Computed values

formula & space group & system & measured & theory & remark & result \\
\hline
ZnCd3Sn2O8 & Pm & - & - & GGA-PBEsol & - & density 7.470 g/cm3; mean nearest-neighbour (NN) spacing 2.106 Å; unit-cell parameter a 5.449 Å; unit-cell parameter b 3.164 Å; lattice constant c 9.904 Å; angle between the a and c axes of the conventional cell 90.15 deg \\
HfSnSe4 & P2/m & sheet, 2 layers & - & PBE+D3(BJ) & - & theoretical bandgap energy 0.0 eV \\
GeSi$_{2}$SnV$_{12}$ & Fm$\bar{3}$ & - & - & GGA-PBE & - & mean atomic volume 14 Å3/atom \\
Al$_{6}$AsP$_{2}$Sb$_{3}$(010) surface & Cm & slab thickness = 18.6 Å & - & GGA-PBEsol & - & conduction band minimum below the vacuum level 4.4 eV \\
fluorite-type Cl$_{2}$Sr & Fm$\bar{3}$m & - & volume = 28.30 Å³/atom (diffraction) & PET-OMat-S (machine-learned potential) & - & mean atomic volume 29 Å3/atom \\
As$_{2}$Fe$_{2}$LiZn & P4mm & indium-for-lithium substitution, 1 out of 4 & - & WC & doubtful: it includes the strain energy of another functional's geometry & substitutional energy 1.5 eV \\
N$_{2}$SiZn & P3m1 & - & - & LDA & - & theoretical largest gap near E$_{F}$ 0.935 eV; theoretical ε(lowest unoccupied) − ε(highest occupied) 0.935 eV \\
Bi$_{3}$SbTe$_{6}$ & Pm & nanosheet, 2L & - & PBE+D3(BJ) & doubtful & ionisation energy 4.9 eV \\
As$_{2}$In$_{3}$N(100) surface & Imm2 & slab thickness = 6.0 Å & - & HSE03 & - & ionisation energy 5.4 eV \\
V2Mn & P-3m1 & (0001) surface, 13.0 Å film & - & LDA (VWN) & doubtful: it includes the strain energy of another functional's geometry & surface energy σ 3.2 J/m^2 \\
hcp Ag(0001) surface & P6$_{3}$/mmc & slab thickness = 9.4 Å & Ag (Fm-3m): work function = 4.3 eV (approximate) & RPBE & - & work function Φ 4.2 eV \\
gamma-CuBr & F-43m & - & C11 = 43.5 GPa, C12 = 34.9 GPa, C44 = 14.7 GPa & r²SCAN & - & arithmetic mean of the Voigt and Reuss shear moduli 11.38 GPa; Hill-averaged Young's modulus 31.73 GPa; elastic modulus C$_{11}$ 57.91 GPa; elastic modulus C$_{12}$ 45.42 GPa; elastic modulus C$_{44}$ 17.00 GPa; ν (Hill average) 0.393 \\
AgNi(110) surface & Pm$\bar{3}$m & slab thickness = 17.0 Å & - & GGA-PBEsol & - & surface energy σ 1.5 J/m^2 \\
AuBi$_{2}$(111) surface & Fm$\bar{3}$m & slab thickness = 8.2 Å & - & GGA-PBEsol & - & work function Φ 4.1 eV \\
wurtzite AlAs & P63mc & (11-20) surface, 12.0 Å film & AlAs (F-43m): electron affinity = 3.5 eV (approximate value) & WC & - & conduction band minimum below the vacuum level 3.8 eV \\
C$_{3}$NbTa$_{2}$ & P$\bar{3}$m1 & - & - & GGA-PBEsol & - & unit-cell parameter a 3.142 Å; lattice constant c 7.704 Å \\
AlAs$_{3}$In$_{2}$(100) surface & I$\bar{4}$m2 & slab thickness = 8.4 Å & - & optB88-vdW & - & theoretical E$_{g}$ (direct) 1.182 eV \\
C$_{2}$K$_{2}$Pt(11$\bar{2}$0) surface & P$\bar{3}$m1 & slab thickness = 5.2 Å & - & r²SCAN & - & conduction band minimum below the vacuum level 0.4 eV \\
Bi2Sb2S3Te3 & Cm & sheet, 1 layer & - & LDA & doubtful: it includes the strain energy of another functional's geometry & formation enthalpy -0.2 eV per atom \\
GaLaO$_{3}$ & - & (100) thin film, thickness ≈ 8 Å & - & PBEsol+D3(BJ) & - & conduction band minimum below the vacuum level 3.6 eV \\
Al5InN6 & P31m & (10-10) surface, 4.8 Å film & - & HSE06@PBE & - & ionisation energy 6.5 eV \\
MoTe$_{4}$W & Cm & nanosheet, layer count 1 & - & HSE06@PBE & - & theoretical bandgap energy 1.6 eV \\
Co$_{2}$Si & Pnma & copper-for-cobalt substitution (site 1 of 2), 1 out of 16 & - & r²SCAN & - & electronic density of states near the Fermi level (within about 0.4 eV) 0.572 states/eV per atom; degree of spin polarisation around E$_{F}$ -29.19 %; total spin moment per cell 11.14 μ_B; largest single-site spin moment (m$_{max}$) 1.147 μ_B \\
Mg$_{3}$Se$_{4}$Zn & Cmmm & - & - & GGA-PBEsol & - & unit-cell parameter a 7.646 Å; unit-cell parameter b 10.84 Å; lattice constant c 3.817 Å \\